DFT results

Task: estimate the DFT (PBEsol) result for hexagonal YZn3Al2 (P6/mmm, hexagonal).
Answer: E_f -0.25 eV/atom

Q: What does DFT-LDA give for cubic PdCuSn2 (Fm-3m, cubic)?
A: The lowest zone-center optical phonon frequency (negative if imaginary) is 45.80 cm⁻¹.

Task: estimate the r2SCAN meta-GGA result for cubic NbCoNiAl (F-43m, cubic) (at 6 gigapascals).
Answer: net magnetic moment μ 0.40 μB/atom

Task: estimate the rVV10 result for trigonal Pb2NiF6 (P-3, trigonal).
Answer: lowest zone-center optical phonon frequency (negative if imaginary) 49.96 cm⁻¹

Task: estimate the DFT (PBEsol) result for rhombohedral Ti3RuCN3 (R3m, rhombohedral).
Answer: density ρ 6.421 g cm⁻³, ⟨dNN⟩ 2.050 angstrom, unit-cell parameter a 3.023 angstrom, length of lattice vector c 29.28 angstrom and mean Ru-site bond distance (CN = 6) 2.191 angstrom

Q: What does rVV10 give for trigonal ZrSnS2Te2 (P3m1, trigonal) (under uniaxial strain of +1.5% in the [11-20] direction, other dimensions fixed)?
A: The lowest zone-center optical phonon frequency (negative if imaginary) is 20.17 cm⁻¹.

Q: What does HSE06 hybrid DFT give for LiCaZn4Ga2Al2 (C222)?
A: The volume per atom is 18.7 A^3/atom.

Q: What does DFT-LDA give for tetragonal ZrCuGe2 (P4/nmm, tetragonal)?
A: The E_f is -0.55 eV/atom.

Task: estimate the MACE-MPA-0+D3(BJ) (machine-learned potential) result for orthorhombic Na2SICl3Br2 (Fmm2, orthorhombic) (remark: doubtful: it relaxed to a cell whose proportions differ from the given one's by over 8%; without LO-TO splitting).
Answer: maximum zone-center phonon frequency (no LO-TO splitting) 286 cm⁻¹

Task: estimate the SevenNet-l3i5 (machine-learned potential) result for Mg5S4Te (I-4).
Answer: bulk modulus B0 50 GPa

Q: What does DFT (PBEsol) give for rhombohedral Al6Si5 (R-3c, rhombohedral)?
A: The elastic stiffness constant C33 is 169.8 GPa, the elastic stiffness constant C44 is 39.46 GPa, the ν_VRH is 0.273, the polycrystalline P-wave velocity is 7.587 km/s, the aggregate shear-wave velocity VS is 4.237 km/s and the elastic Debye temperature θD is 525.9 K.

Q: What does AM05 give for tetragonal Ti3RuCd2 (P4/mmm, tetragonal)?
A: The net magnetic moment μ is 0.00 μB/atom.

Task: estimate the HSE06 hybrid DFT result for RaAuSeF (P4/nmm) (-1.5% biaxial strain in the (110) plane, other dimensions held).
Answer: ⟨dNN⟩ 2.730 angstrom, minimum first-shell distance around Ra 2.710 angstrom and longest Ra–neighbour distance in the first coordination sphere 2.710 angstrom

Q: What does HSE06 hybrid DFT give for orthorhombic InGa3Sb2As2 (Amm2, orthorhombic)?
A: The aggregate shear-wave velocity VS is 2.538 km/s and the elastic Debye temperature θD is 278.5 K.

Task: estimate the r2SCAN+rVV10 result for orthorhombic manganese(II) metasilicate (MnSiO3) (Pmma, orthorhombic) (remark: not the ground state).
Answer: highest spin magnetic moment among all atomic sites 4.261 μB

Q: What does DFT (PBEsol) give for AlIr2Sn2 (P-3m1)?
A: The DOS near EF (about ±0.2 eV) is 0.235 states/eV per atom, the G_VRH is 55.73 GPa, the Young's modulus E in the Hill approximation is 149.8 GPa, the elastic stiffness constant C11 is 220.5 GPa, the elastic stiffness constant C12 is 125.7 GPa and the elastic stiffness constant C13 is 129.0 GPa.

Q: What does DFT (PBEsol) give for tetragonal CaNi2P2 (I4/mmm, tetragonal)?
A: The density ρ is 5.277 g cm⁻³, the ⟨dNN⟩ is 2.396 angstrom, the unit-cell parameter a is 3.860 angstrom, the length of lattice vector c is 9.267 angstrom and the mean Ca-site bond distance (CN = 16) is 2.989 angstrom.
Experimentally, it has a = 3.916, c = 9.363 Å.

Task: estimate the PET-OMAD-S (machine-learned potential) result for orthorhombic KSnH (Ama2, orthorhombic) (-1% biaxial strain parallel to (001)).
Answer: volume per atom 26.3 A^3/atom

Task: estimate the AM05 result for orthorhombic TiZrW2N4 (Amm2, orthorhombic) (same cell size and shape as TiNbW2N4).
Answer: DOS near EF (about ±0.2 eV) 0.186 states/eV per atom

Q: What does rev-vdW-DF2 give for monoclinic ordered Zn0.5Cd0.5At2 (P2/m, monoclinic)?
A: The highest Gamma-point phonon wavenumber of the calculated cell is 125.0 cm⁻¹ and the enthalpy of mixing ΔH_mix from the P-3m1 end members CdAt2 and ZnAt2 is 6.300 meV per atom.

Q: What does BLYP give for Ba2ZnF6 (P-3m1) (+0.75% uniaxial strain along [0001])?
A: The calculated energy gap is 6.01 eV.

Q: What does DFT (PBEsol) give for tetragonal dimanganese arsenide (Mn2As) (P4/nmm, tetragonal)?
A: The DOS near EF (about ±0.2 eV) is 0.614 states/eV per atom, the near-EF spin polarization is -27.90 % and the highest spin magnetic moment among all atomic sites is 2.880 μB.
As measured, it has an ordered moment of 3.5 μB (Cu2Sb (C38) type, for Mn, 298 K, B site, neutron diffraction).

Task: estimate the mBEEF result for trigonal CsRbLiGaH6 (P3m1, trigonal).
Answer: volume per atom 16.4 A^3/atom

Task: estimate the DFT (PBEsol) result for LuAsO4 (P4/nbm) (remark: without LO-TO splitting).
Answer: maximum zone-center phonon frequency (no LO-TO splitting) 788 cm⁻¹
As measured, LuAsO4 (I41/amd) has a highest zone-centre phonon of 905 cm⁻¹ (polarised Raman).

Q: What does r2SCAN meta-GGA give for InGa4P2Sb3 (R3m)?
A: The lowest zone-center optical phonon frequency (negative if imaginary) is 35.23 cm⁻¹.

Q: What does r2SCAN meta-GGA give for Al2CO (P-4m2)?
A: The volume per atom is 11.1 A^3/atom.

Q: What does optB88-vdW give for Pd4Cu2InSn (Cmmm)?
A: The DOS near EF (about ±0.4 eV) is 0.328 states/eV per atom and the enthalpy of mixing ΔH_mix from the I4/mmm end members Pd2CuIn and Pd2CuSn is -4.632 meV per atom.

Q: What does HSE06 hybrid DFT give for rhombohedral lithium hydrogen difluoride (LiHF2) (R-3m, rhombohedral) (remark: doubtful: it includes the strain energy of another functional's geometry)?
A: The E_f is -2.42 eV/atom.
Measurements on LiHF2 (R-3m) find a formation enthalpy of -942.5 kJ/mol (298.15 K, National Bureau of Standards evaluation of thermochemical data).

Q: What does DFT (PBEsol) give for Zr5Zn (P-62m)?
A: The unit-cell parameter a is 5.354 angstrom, the length of lattice vector c is 5.062 angstrom, the density ρ is 6.892 g cm⁻³ and the ⟨dNN⟩ is 3.014 angstrom.

Q: What does vdW-DF-C09 give for β-GaS (P63/mmc) (+1.5% uniaxial strain along [0001])?
A: The total energy per atom referenced to zero strain is 0.493 meV per atom and the σ_uniaxial (tensile > 0) is 0.458 GPa.

Task: estimate the r2SCAN meta-GGA result for rhombohedral MgCd2WO6 (R3, rhombohedral).
Answer: volume per atom 11.6 A^3/atom

Q: What does r2SCAN+rVV10 give for Sn4PbSeTe4 (Cm) (remark: doubtful: it includes the strain energy of another functional's geometry)?
A: The E_f is -0.35 eV/atom.